Computed values

Within HSE06+D3, vacancy-ordered double perovskite Cs2TeBr6 (Fm-3m, #225) is found to have an E_f of -1.22 eV atom⁻¹. Within DFT-PBE, spinel CdCr2Se4 is found to have a m_spin(Cr) of 2.86 μB. When Mn3Ir (Pm-3m) is measured, a = 3.778 Å (L12 ordered cubic). L12-ordered Mn3Ir was studied in r²SCAN+D3, where its lattice constant a equals 3.798 Å. Experiment gives URu2Si2 (I4/mmm) a volume of 16.40 Å³/atom (diffraction). Within r²SCAN0, tetragonal URu2Si2 (I4/mmm, #139) is found to have an atomic volume of 16.5 Å³/atom. monoclinic CuMnO2 (C2/m, #12) was studied in HSEsol, where its single-crystal elastic constant C33 equals 420 GPa, its single-crystal elastic constant C44 equals 28.0 GPa and its single-crystal elastic constant C66 equals 50.1 GPa. V2AlC MAX phase was studied in rVV10, where its atomic volume equals 12.1 Å³/atom. In experiments on HgIn2Te4 (I-4), the volume is 33.81 Å³/atom (diffraction). defect chalcopyrite HgIn2Te4 was studied in PBE0, where its atomic volume equals 36.1 Å³/atom. In the lab, ErFeO3 (Pnma) shows a = 5.593, b = 7.602, c = 5.269 Å (295 K, powder XRD, on the paper's own axes). Within PBE0, ErFeO3 orthoferrite is found to have a lattice constant a of 5.559 Å, a lattice constant b of 7.576 Å and a lattice constant c of 5.228 Å. Measurements on HfN (Fm-3m) find a formation enthalpy of -368.84 kJ/mol (298 K). Within r²SCAN-L, rocksalt HfN (Fm-3m, #225) is found to have an E_f of -1.76 eV atom⁻¹. Experimentally, ScF3 (Pm-3m) has a = 4.013 Å (300 K, diffraction). Within r²SCAN+rVV10, cubic ScF3 is found to have a lattice constant a of 4.022 Å. Within rVV10, inverse Heusler Fe2CoSi is found to have an atomic volume of 11.1 Å³/atom. Measurements on Zn2In2S5 (R3m) find a band gap of 2.7 eV (IIIa, 300 K, direct, E perpendicular to c, absorption). Within an optimally tuned hybrid with spin-orbit coupling, Zn2In2S5 (R3m) (on the r2SCAN+rVV10 structure) is found to have a calculated band-gap energy of 1.19 eV. In the lab, IrAs2 (P21/c) shows a = 6.055, b = 6.072, c = 6.159 Å (powder, on the paper's own axes). iridarsenite (IrAs2) (P21/c) was studied in DFT-PBE, where its lattice constant a equals 6.137 Å, its lattice constant b equals 6.145 Å, its lattice constant c equals 6.240 Å and its β equals 112.99 degrees. When Li2B4O7 (I41cd) is measured, the refractive index is 1.554 (at 589 nm, least principal value) and the size of the birefringence is 0.055 (at 1014 nm). Within HSE06+D3, tetragonal Li2B4O7 (I41cd, #110) (remark: of the electrons alone, at long wavelengths) is found to have an optical refractive index of 1.58 and an optical anisotropy Δn of 0.0559. As measured, KTiO(AsO4) (Pna21) has a size of the birefringence of 0.0863 (at 1064 nm). KTA (KTiO(AsO4)) was studied in RPBE (remark: of the electrons alone, at long wavelengths), where its optical refractive index equals 1.90 and its optical anisotropy Δn equals 0.0827. Within PET-OMat (a learned potential that was trained on PBE), at its own relaxed structure and not DFT's, cubic Laves phase GdRh2 is found to have an atomic volume of 18.1 Å³/atom. In experiments on Ba4Ga4SnSe12 (P-421c), a = 13.607, c = 6.51 Å (tetragonal). tetragonal Ba4Ga4SnSe12 (P-421c, #114) was studied in r²SCAN0, where its lattice constant a equals 13.732 Å and its lattice constant c equals 6.526 Å. Measurements on TlGaSe2 (C2/c) find a = 10.772, b = 10.771, c = 15.636 Å (monoclinic layered, literature crystal structure, on the paper's own axes). Within RPBE, monoclinic TlGaSe2 (C2/c, #15) (remark: it relaxed far from the starting structure) is found to have a lattice constant a of 11.250 Å, a lattice constant b of 11.309 Å, a lattice constant c of 17.031 Å and a β of 100.19 degrees. As measured, IrS2 (Pnma) has a volume of 16.54 Å³/atom (diffraction). orthorhombic IrS2 (Pnma, #62) was studied in r²SCAN+D3, where its atomic volume equals 16.6 Å³/atom. In the lab, FeBO3 (R-3c) shows an ordered moment of 4.7 μB (for Fe, 77 K). calcite-type FeBO3 (R-3c, #167) was studied in BEEF-vdW, where its m_spin(Fe) equals 3.80 μB. Experiment gives Ca2MgSi2O7 (P-421m) a bulk modulus of 93.5 GPa (powder, synchrotron X-ray diffraction). åkermanite (Ca2MgSi2O7) was studied in optB88-vdW, where its B0 equals 94 GPa. In the lab, LaS (Fm-3m) shows a volume of 24.24 Å³/atom (diffraction). Within HSEsol, rocksalt LaS is found to have an atomic volume of 24.5 Å³/atom. In the lab, PbWO4 (I41/a) shows a = 5.451, c = 12.034 Å (scheelite type). tetragonal PbWO4 was studied in DFT-PBEsol, where its lattice constant a equals 5.461 Å and its lattice constant c equals 11.943 Å. Measurements on WSi2 (I4/mmm) find a = 3.2, c = 7.81 Å (C11b). Within rVV10, tetragonal WSi2 (I4/mmm) is found to have a lattice constant a of 3.244 Å and a lattice constant c of 7.907 Å.